DFT results

copper(I) hexafluoroarsenate (R-3, #148) by r²SCAN+rVV10 -> theoretical E_gap 0.10 eV
ReN2H (Pmn21, #31) by HSE06 -> theoretical E_gap 0.41 eV
HfTa3PbB4 (Immm, #71) by r2SCAN -> theoretical E_gap 0.00 eV
Li7BiS2 (C2/m) by r²SCAN+rVV10 -> theoretical E_gap 1.63 eV
Cr2GeO6 (Cmmm, #65) by r2SCAN -> theoretical E_gap 0.00 eV
Li2SnTeO6 (R3) by HSE06 -> theoretical E_gap 3.81 eV [lab value: Li2SnTeO6 (Pnn2): band gap = 4.0 eV]
CsLuZn2Te4 (P-3m1, #164) by HSE06 -> theoretical E_gap 1.75 eV
SrBePH (P3m1) by HSE06 -> theoretical E_gap 2.08 eV
Sr10V6O25 (P-6, #174) by HSE06 -> theoretical E_gap 3.52 eV
Cu6Ge4Si6P12S (I-43m, #217) by HSE06 -> theoretical E_gap 1.50 eV
Tl2SnO3 (Cmcm, #63) by r2SCAN -> theoretical E_gap 1.53 eV
rutile-type zirconium(IV) oxide by r²SCAN+rVV10 -> theoretical E_gap 4.12 eV [lab value: ZrO2 (phase not stated): band gap = 5.6 eV (nominal reported gap)]
K8Hg2In5VTe16 (Cmm2, #35) by HSE06 -> theoretical E_gap 0.00 eV
BeAl2SnAs4 (Pmn21, #31) by HSE06 -> theoretical E_gap 1.29 eV
wurtzite cadmium(II) telluride (P63mc, #186) by HSE06 -> theoretical E_gap 1.61 eV [lab value: CdTe (P63mc): band gap = 1.47 eV (film, UV-Vis absorption)]
BaHfSeS2 (Pnma, #62) by HSE06 -> theoretical E_gap 1.64 eV
MnNi2Sn2 (P-3m1, #164) by r2SCAN -> theoretical E_gap 0.00 eV
Ga2V4O9 (P-3c1, #165) by HSE06 -> theoretical E_gap 2.35 eV
Mg11BeSnSi11As24 (P1, #1) by r²SCANh -> theoretical E_gap 1.77 eV
Li5NbO5 (C2/m, #12) by r2SCAN -> theoretical E_gap 3.58 eV
In23CmAs8Se24 (Cm, #8) by r²SCAN+rVV10 -> theoretical E_gap 0.47 eV
Cu5Co6O12 (R3m, #160) by r²SCAN+U+rVV10 -> theoretical E_gap 0.00 eV
tin(II) tetraborate (P2/c, #13) by HSE06 -> theoretical E_gap 3.93 eV
tantalum orthoborate (I41/a, #88) by DD-RSH-CAM with spin-orbit coupling -> theoretical E_gap 5.50 eV
Cs2CaF4 (I4/mmm, #139) by HSE06 -> theoretical E_gap 8.19 eV
La11Se (P4/nmm, #129) by r²SCAN+rVV10 -> theoretical E_gap 0.00 eV
BiNb5O15 (P-1, #2) by HSE06 -> theoretical E_gap 2.01 eV
Ti10Ge5N18 (Cm) by r2SCAN -> theoretical E_gap 0.00 eV
titanium(IV) oxide (C2/m, #12) by HSE06 -> theoretical E_gap 3.42 eV [lab value: TiO2 (phase not stated): band gap = 3.05 eV (at T above 800 K)]
Co4Pt4Cu (C2/m) by r2SCAN -> theoretical E_gap 0.00 eV
germanium monoarsenide (C2/m, #12) by r²SCANh -> theoretical E_gap 1.87 eV [lab value: GeAs (monoclinic layered, C2/m): band gap = 0.8 eV (single crystal, 77 K, scanning tunnelling spectroscopy)]
LiPa3O8 (I4/mmm) by DD-r²SCANH with spin-orbit coupling -> theoretical E_gap 4.63 eV